Calculated properties

At the r2SCAN level, Ba2Ag5Al4Ge (Amm2, #38) shows an atomic volume of 22.2 Å³/atom.
At the r2SCAN level, HfZrRhCu (F-43m) shows an atomic volume of 17.3 Å³/atom.
According to r2SCAN, SmCuSb2 (P4/nmm, #129) has an atomic volume of 23.5 Å³/atom.
According to r2SCAN, Mg8Pd2Sn (Imm2, #44) has an atomic volume of 20.1 Å³/atom.
At the r2SCAN level, Mg4RhPtIn2 (P-6m2, #187) shows an atomic volume of 19.4 Å³/atom.
According to r2SCAN, Sc3FeB7 (Cmcm, #63) has an atomic volume of 9.7 Å³/atom.
According to r2SCAN, Ca5Sn3 (I4/mcm, #140) has an atomic volume of 32.0 Å³/atom.
According to r2SCAN+rVV10, Ag3ZrBr7 (Cm, #8) has an atomic volume of 29.4 Å³/atom.
According to r2SCAN, Hf4ZnC2P (P-6m2, #187) has an atomic volume of 15.8 Å³/atom.
According to r2SCAN+U, Rb3CePu2O9 (Cm, #8) has an atomic volume of 16.6 Å³/atom.
At the r2SCAN+rVV10 level, Ba2GdInS5 (Cmc21, #36) shows an atomic volume of 26.7 Å³/atom.
According to r2SCAN+U, Y2CuGe4O12 (P-1, #2) has an atomic volume of 13.2 Å³/atom.
According to r2SCAN, VPt3Zn2 (P4/mmm, #123) has an atomic volume of 14.3 Å³/atom.
According to r2SCAN, Li8Pr7Ge10 (Cmmm, #65) has an atomic volume of 20.9 Å³/atom. As measured, it has a volume of 20.47 Å³/atom (200 K, diffraction).
At the r2SCAN level, ZrPt6Ga (P4/mmm, #123) shows an atomic volume of 15.6 Å³/atom.
At the r2SCAN level, SmCu2O4 (C2/c) shows an atomic volume of 11.3 Å³/atom.
According to r2SCAN, Y2Zr2GaSb (I4mm, #107) has an atomic volume of 24.9 Å³/atom.
At the r2SCAN level, NiPdPtGa (F-43m, #216) shows an atomic volume of 13.6 Å³/atom.
At the r2SCAN level, Pd6PtAu (P4/mmm) shows an atomic volume of 15.3 Å³/atom.
According to r2SCAN+rVV10, RbGdMnTe3 (Cmcm) has an atomic volume of 34.7 Å³/atom.
At the r2SCAN level, PbScO2F (P4mm) shows an atomic volume of 14.6 Å³/atom.
According to r2SCAN+rVV10, La2YP2 (P4/mbm) has an atomic volume of 25.5 Å³/atom.
At the r2SCAN level, Cu2Au3Al2 (C2/m, #12) shows an atomic volume of 15.2 Å³/atom.
According to r2SCAN, Ti2Fe2CoRhAl2 (P-4m2, #115) has an atomic volume of 12.5 Å³/atom.
According to r2SCAN, La2Pt3Al4Ge (P-4m2) has an atomic volume of 19.7 Å³/atom.
At the r2SCAN level, KEu4F10 (I4/m, #87) shows an atomic volume of 16.1 Å³/atom.
At the r2SCAN level, Sc2RhGa (P4/mmm) shows an atomic volume of 17.6 Å³/atom.
According to r2SCAN, Pb3Cd2O8 (C2/m, #12) has an atomic volume of 15.1 Å³/atom.
At the r2SCAN level, HfMoCo4 (F-43m, #216) shows an atomic volume of 13.1 Å³/atom.
According to r2SCAN+rVV10, C17H16F2O2 (P-1, #2) has an atomic volume of 9.3 Å³/atom.
At the r2SCAN+rVV10 level, Ra5SnI5 (C2/m) shows an atomic volume of 51.3 Å³/atom.
At the r2SCAN level, Cu3Au4Al (I4/mmm, #139) shows an atomic volume of 14.8 Å³/atom.